[DFT (PBEsol)] SnCs₂Cl₄I₂ [I4/mmm, #139]: hole conductivity effective mass (directional harmonic mean) = 1.049 m0, Hill-averaged shear modulus G_H = 5.34 GPa, E_Hill = 13.81 GPa, C11 = 20.53 GPa, C12 = 7.31 GPa, C13 = 9.02 GPa
[r2SCAN meta-GGA] Ni₅As [C2/m, #12], Zn_As, 1 in 6: substitutional energy = 0.05 eV
[DD-PBE0] CaSrRb₂As₂ [P4̄m2, #115], Si_As, 1 in 8: theoretical largest energy gap near the Fermi level = 1.168 eV, theoretical occupied-unoccupied gap = 1.168 eV, net spin magnetization integrated over the cell = 1 μB
[optB86b-vdW] orthorhombic lanthanum tantalate: theoretical largest energy gap near the Fermi level = 3.490 eV, theoretical occupied-unoccupied gap = 3.490 eV
[r2SCAN+rVV10] RhCo₃Te₄Br₄ [R3m, #160]: Hill-averaged shear modulus G_H = 18.60 GPa, E_Hill = 47.24 GPa, C11 = 110.8 GPa, C12 = 37.21 GPa, C13 = 11.72 GPa, C33 = 31.49 GPa
[DFT (PBEsol)] ReRa₂AgS₅O [I4mm, #107]: D(E) averaged from about 0.4 eV below to about 0.4 eV above E_F = 0.621 states/eV per atom, mixing energy relative to AgRa₂ReO₆ and AgRa₂ReS₆ in the Fm3̄m structure = -10.66 meV/atom
[r2SCAN meta-GGA] Al₂ScCa₂Se₆ [C2, #5]: compression modulus = 52 GPa
[r2SCAN meta-GGA] magnesium tantalate [P4₂/mnm, #136], Br_O (site 2 of 2), 1 in 24: theoretical largest energy gap near the Fermi level = 3.275 eV, theoretical occupied-unoccupied gap = 0.000 eV; vs experimental value: MgTa2O6 (P42/mnm): optical gap = 4.28 eV (at an unstated temperature, from the absorption edge in transmission, on a single crystal)
[DFT (PBEsol)] RhPt [R-3m]: atomic volume = 14.3 Å^3/atom
[r2SCAN meta-GGA] ZnCa [Cmcm, #63], neutral V_Ca, 24-atom cell, Zn-rich: defect formation enthalpy ΔH_f = 1.50 eV
[r2SCAN meta-GGA] Mg7Au [Fm-3m], Mn substituting for Mg (next to 12 Mg), 1 in 56 (remark: doubtful): D(E) averaged from about 0.4 eV below to about 0.4 eV above E_F = 0.446 states/eV per atom, net spin magnetization integrated over the cell = 2.057 μB
[r2SCAN+SOC] InPdBa [P2₁3, #198]: D(E) averaged from about 0.4 eV below to about 0.4 eV above E_F = 0.619 states/eV per atom
[r2SCAN meta-GGA] Sc₆Mg₂N [Fm3̄m, #225], neutral Scᵢ, 36-atom cell: D(E) averaged from about 0.4 eV below to about 0.4 eV above E_F = 1.006 states/eV per atom
[DFT (PBEsol)] SnAg₂SiTe₄ [Fmm2, #42], neutral V_Sn, 32-atom cell: D(E) averaged from about 0.4 eV below to about 0.4 eV above E_F = 0.386 states/eV per atom
[r2SCAN+D3(BJ)] boron monoselenide [Fmm2, #42]: hole conductivity effective mass (directional harmonic mean) = 0.646 m0
[DFT (PBEsol)] Sr₂CN₂F₂ [P3̄m1, #164]: C33 = 123.4 GPa, C44 = 7.99 GPa, Poisson's ratio (Voigt–Reuss–Hill average) = 0.382, longitudinal acoustic velocity (polycrystalline average) = 4.958 km/s, transverse sound velocity v_t of the polycrystalline aggregate = 2.170 km/s, Debye temperature from elastic constants = 286.5 K
[r2SCAN meta-GGA] InTi₄GeC₂ [P6̄m2, #187], neutral V_Ti (site 1 of 2), 32-atom cell, from the pure elements: defect formation enthalpy ΔH_f = 4.71 eV
[BEEF-vdW] K2IrO4 [C2/m], (001) surface, 17.4 Å film (remark: doubtful: the run may have ended in a false, metastable or unconverged electronic or spin state): D(E) averaged from about 0.2 eV below to about 0.2 eV above E_F = 0.954 states/eV per atom, DOS spin polarization near E_F = 30.66 %, largest single-site spin moment (m_max) = 0.140 μB
[r2SCAN0] ZnCdGeO₄ [Cmcm, #63], neutral V_Zn, 28-atom cell: theoretical occupied-unoccupied gap = 2.623 eV, net spin magnetization integrated over the cell = 2 μB, largest single-site spin moment (m_max) = 0.813 μB
[DFT (PBEsol)] GaIn₂As₂Sb [I4̄m2, #119]: Hill-averaged shear modulus G_H = 25.79 GPa, E_Hill = 66.64 GPa, C11 = 91.97 GPa, C12 = 26.83 GPa, C13 = 41.60 GPa, C33 = 76.64 GPa
[HSE06 hybrid DFT] Sc4Pd2Ag [R-3m], (0001) surface, 7.4 Å film (remark: doubtful: it includes the strain energy of another functional's geometry): surface energy γ = 1.04 J/m2
[HSE06 hybrid DFT] GaAu₂Mg [P6₃/mmc, #194], Al_Ga, 1 in 8: substitutional energy = -0.35 eV
[HISS] SnCo₂Ge [P2₁/c, #14], (001) surface, 13.4 Å film: E_vac − E_F = 4.80 eV
[SG4] NbZr₂Hf₂S₁₀ [P3̄m1, #164], neutral S_Zr, 45-atom cell, from the pure elements (remark: doubtful: it includes the strain energy of another functional's geometry): defect formation enthalpy ΔH_f = 6.24 eV